| Crystal | Space group | Case | measured | Theory | Remark | Result |
|---|---|---|---|---|---|---|
| LaYAl2O6 | #155 | (0001) in-plane biaxial strain of -0.8% | - | PBEsol | - | mean atomic volume 10.4 Å³ per atom |
| bismuth vanadate | #60 | - | a = 5.06, b = 12.02, c = 5.332 Å (diffraction, on the paper's own axes), density 6.69 g/cm³ (pucherite) | PBE | - | unit cell dimension a 5.078 Å; lattice constant b 12.09 Å; c-axis length 5.389 Å; mass per unit volume 6.506 g/cm³; average nearest-neighbor distance ⟨dNN⟩ 1.832 Å |
| carbon dioxide | #46 | (010) in-plane biaxial strain of -1% | - | PBE+D3(BJ) | - | E(ε) − E(0) 1.789 meV per atom; average in-plane stress (tensile positive) -3.229 GPa |
| Sr2TlAsI2 | #187 | (0001) in-plane biaxial strain of +1.5% | - | PBE | - | unit cell dimension a 4.635 Å; c-axis length 12.86 Å; mass per unit volume 4.915 g/cm³; average nearest-neighbor distance ⟨dNN⟩ 3.365 Å; shortest Sr nearest-neighbour distance 3.177 Å; longest Sr–X distance (X = first-shell neighbor) 3.583 Å |
| Cd4SSe2Te | #8 | -3% uniaxial deformation along [010] | - | PET-MAD-S 1.6 (machine-learned potential) | - | mean atomic volume 29.1 Å³ per atom |
| thorium diantimonide | #129 | - | - | r2SCAN | - | N(E) within ~0.2 eV of EF 0.362 states/eV per atom; VRH shear modulus G 34.58 GPa; E_VRH 90.30 GPa; elastic constant C11 130.2 GPa; elastic constant C12 67.32 GPa; elastic constant C13 48.93 GPa |
| cubic nickel oxide | - | - | - | LDA | not the ground state | total magnetic moment per atom 0.00 μB per atom |
| Sc3In2N5 | #12 | -0.5% uniaxial deformation along [001] | - | MACE-MPA-0 (machine-learned potential) | - | E(ε) − E(0) 0.261 meV per atom; axial stress under uniaxial loading (tensile positive) -1.395 GPa |